{"compound": "strontium tin telluride (SrSn5Te6)", "space_group": "C2/m", "method": "r2SCAN", "calculated minimum direct band gap [eV]": 0.585}
{"compound": "cesium indium fluoride (Cs2InF5)", "space_group": "P4/mmm", "method": "RS-DDH", "calculated minimum direct band gap [eV]": 9.837}
{"compound": "In3Al2AsSb4", "space_group": "C2", "method": "AM05", "calculated minimum direct band gap [eV]": 0.334}
{"compound": "wolframite-type MgWO4", "space_group": "P2/c", "system": "-0.5% biaxial strain in the (001) plane", "method": "HSE06", "calculated minimum direct band gap [eV]": 4.989, "total energy per atom referenced to zero strain [meV atom⁻¹]": 0.574, "mean biaxial stress (tension positive) [GPa]": -1.369, "measured": "unstrained MgWO4 (wolframite, P2/c): band gap = 4.06 eV (direct, optical absorption)"}
{"compound": "LiBi4Nb3O14", "space_group": "C2/c", "system": "+3% shear strain between [001] and [010]", "method": "vdW-DF3-opt1", "calculated minimum direct band gap [eV]": 3.016, "measured": "unstrained LiBi4Nb3O14 (C2/c): band gap = 3.0 eV (UV-visible spectra)"}
{"compound": "CuTePSe", "space_group": "R3m", "system": "using the CuTeAsSe cell parameters", "method": "r2SCAN", "calculated minimum direct band gap [eV]": 0.246}
{"compound": "In3Ga3N2As4", "space_group": "P3m1", "method": "PBE0", "calculated minimum direct band gap [eV]": 0.775}
{"compound": "Zr4Pt4SnGeSi2", "space_group": "Pm", "method": "evGW@r²SCAN", "calculated minimum direct band gap [eV]": 1.592}
{"compound": "CsHBr2", "space_group": "I4/mcm", "method": "vdW-DF3-opt2", "calculated minimum direct band gap [eV]": 4.304}
{"compound": "C3H20Cl2N2O5Pt", "space_group": "P-1", "system": "at 2 GPa", "method": "HSE06+D3(BJ)", "calculated minimum direct band gap [eV]": 3.783}
{"compound": "SrMoTeO6", "space_group": "P312", "system": "using the SrMnTeO6 cell parameters", "method": "HSE06", "calculated minimum direct band gap [eV]": 1.513, "elastic stiffness coefficient c11 [GPa]": 233.1, "elastic stiffness coefficient c12 [GPa]": 211.9, "elastic stiffness coefficient c13 [GPa]": 90.14, "elastic stiffness coefficient c33 [GPa]": 150.4, "elastic stiffness coefficient c44 [GPa]": 48.68}
{"compound": "M-fergusonite LuNbO4", "method": "SCAN+rVV10", "calculated minimum direct band gap [eV]": 4.106}